Computed values

Q: What does PBEsol+D3 give for t-tellurium?
A: The volume is 32.0 Å³ per atom.
In the lab, it shows a volume of 33.77 Å³/atom (diffraction).